Calculated properties

With r2SCAN meta-GGA, we obtain for rhombohedral Pb₂YSbO₆ (R3, #146) a formation energy per atom of -2.06 eV/atom.
Calculations on orthorhombic GeSbCl (Pnnm, #58) with r2SCAN+D4 yield a formation energy per atom of -0.43 eV/atom.
With GGA-PBEsol, we obtain for cubic CaYbRhH₆ (F4̄3m, #216) a ρ of 6.03 g/cm3 and a density of states at the Fermi level of 0.27 per eV per atom.
Calculations on K3NaMo2O8 (P-3m1) with HSE06 hybrid DFT yield an ion-clamped dielectric constant of 2.51, a lowest Γ-point optical vibrational wavenumber of -16 cm⁻¹ and a highest phonon frequency at Γ with the non-analytical term correction of 980 cm⁻¹.
With vdW-DF-cx, we obtain for PbSnS2 (Pmc21) a net magnetic moment μ of 0.00 Bohr magnetons per atom.
Calculations on rhombohedral CaMgBr₄ (R3̄m, #166) with HSE06 hybrid DFT yield a calculated smallest direct gap of 5.40 eV.
Calculations on Ca2P2O7 (C2/m) with r2SCAN meta-GGA yield a static relative permittivity of 7.2. Experimentally, Ca2P2O7 (α, P21/c) has a static permittivity of 7.8 (ceramic, microwave frequency).
Calculations on tetragonal Ce₂RuN₄ (I4/mmm, #139) with r2SCAN meta-GGA yield a ρ of 8.07 g/cm3, an energy relative to competing phases of 117 meV/atom, a cohesive energy of 5.78 eV/atom and a density of states at the Fermi level of 0.68 per eV per atom.
Calculations on hexagonal Zr₆TcPb₂ (P6̄2m, #189) with anisotropic Eliashberg theory in PBEsol yield a superconducting critical temperature T_c (anisotropic Migdal–Eliashberg) of 4.4 K.
With a learned potential, quasi-harmonic to first order, on a structure that the potential relaxed and DFT didn't, we obtain for cubic LaMgRh₂ (Fm3̄m, #225) a MLIP-predicted CLTE at T = 300 K, averaged over the three axes of 12.1 10⁻⁶/K, a mean α_L (ML potential, 300–1000 K) of 12.5 10⁻⁶/K, a mean Grüneisen constant at 300 K using a machine-learned force field of 1.76, a MLIP-predicted isochoric thermal pressure coefficient at 300 K of 3.73 MPa/K, a lattice thermal expansion coefficient (1/a)(da/dT) at 300 K with an ML potential of 12.1 10⁻⁶/K and a linear thermal expansion coefficient along the b axis at 300 K from a machine-learned potential of 12.1 10⁻⁶/K.
Calculations on cubic Li₂HgBi (Fm3̄m, #225) with r2SCAN+rVV10 yield a formation energy per atom of -0.41 eV/atom.
Calculations on rhombohedral SnTe (R3̄m, #166) with vdW-DF-cx yield a formation energy per atom of -0.22 eV/atom. In experiments on SnTe (Fm-3m), the formation enthalpy is -60.6 kJ/mol (give or take 0.043, at 298 K, by mass spectrometry of the vapour).
Calculations on YSnBr (P4/nmm) with r2SCAN meta-GGA yield a cell volume per atom of 26.6 A^3/atom.
With r2SCAN meta-GGA, we obtain for tetragonal LaTiGe (P4/nmm, #129) a formation energy per atom of -0.72 eV/atom.
With vdW-DF3-opt2, at 0 K, by one route, we obtain for PbGe2S3 (Cmc21) a P_s of 62.3 μC/cm².
Calculations on tetragonal NaLi₂TaS₄ (I4̄2m, #121) with r2SCAN, of the electrons alone, at long wavelengths yield a refractive index (RI) of 1.979 and a birefringence of 0.057.
With r2SCAN meta-GGA, we obtain for Li2Ti2ON2 (R3m) a cell volume per atom of 8.9 A^3/atom.
Calculations on hexagonal SrGaAl (P6̄m2, #187) with r2SCAN meta-GGA yield a net magnetic moment μ of 0.00 Bohr magnetons per atom.
With r2SCAN meta-GGA, we obtain for hexagonal Ca₂PdGe₃ (P6/mmm, #191) a width of the transparency window above the lowest plasmon of 0.01 eV, a hyperbolic window width ΔE of 0.00 eV, a C* value in CIELAB colour space of 7, a CIE L* of 72, a CIE a* of -5 and a b* of -4.
With r2SCAN+rVV10, we obtain for Sc3CuC (Pm-3m) a formation energy per atom of -0.35 eV/atom.
With r2SCAN+rVV10, we obtain for tetragonal PbSn₂SeI₄ (I4/mcm, #140) a formation energy per atom of -0.49 eV/atom.
Calculations on tetragonal Li₂PbBi (I4/mmm, #139) (NM calculation) with r2SCAN+rVV10 yield a ρ of 7.75 g/cm3, a cohesive energy of 2.59 eV/atom and a density of states at the Fermi level of 0.191 per eV per atom.
With DFT-LDA, we obtain for rhombohedral CsGdS₂ (R3̄m, #166) a 1/α at 30.4 nm (TDDFT) of 35.6 nm, a 1/α at 58.4 nm (TDDFT) of 13.9 nm, a R(30.4 nm) from TDDFT of 0.59 %, a R(58.4 nm) from TDDFT of 6.1 % and an optical penetration depth at 30.4 nm divided by that at 58.4 nm of 2.6.
Calculations on orthorhombic TiO₂ (Pmmn, #59) with r2SCAN+rVV10 (remark: without LO-TO splitting) yield a highest optical phonon frequency at Γ of 716 cm⁻¹. Measurements on TiO2 (rutile, P42/mnm) find a highest zone-centre phonon of 826 cm⁻¹ (Raman).
Calculations on trigonal Ti₄Au₂C₂N (P3̄m1, #164) with r2SCAN meta-GGA yield a frequency of the lowest-lying optical mode of 47 cm⁻¹, a maximum phonon frequency ω_max at the Gamma point (no NAC) of 653 cm⁻¹ and a root-mean-square vibrational frequency of 362 cm⁻¹.
With GGA-PBEsol, we obtain for Nb2TcB2 (P4/mbm) an ω_log of 28.8 meV, a London magnetic penetration depth of the defect-free crystal of 55 nm, a superconducting coherence length in the clean limit of 185 nm, a relative width of the superconducting gap distribution on the Fermi surface of 19 % and an electron–phonon coupling constant times mean square phonon energy of 670 meV².
Calculations on triclinic MoSiO₄ (P1̄, #2) with r2SCAN meta-GGA yield a net magnetic moment μ of 0.00 Bohr magnetons per atom.
Calculations on CaBeSi (I41md) with r2SCAN+rVV10 yield a formation energy per atom of -0.33 eV/atom.
Calculations on rhombohedral Na₃MoO₃F₃ (R3, #146) with HSE06 hybrid DFT yield a calculated electronic band gap of 5.59 eV.
With r2SCAN meta-GGA, we obtain for orthorhombic YIrC₂ (Amm2, #38) a formation energy per atom of -0.39 eV/atom.
With GGA-PBEsol, we obtain for orthorhombic Ca₂InN (Cmcm, #63) a cell volume per atom of 21.4 A^3/atom. In the lab, it shows a volume of 22.16 Å³/atom (diffraction).
Calculations on AgAlTe2 (I-42d) with r2SCAN+rVV10 with independent particles and HSE06's gap, where absorption reaches 1 per μm yield an optical absorption edge taken at α = 1 μm⁻¹ of 2.30 eV.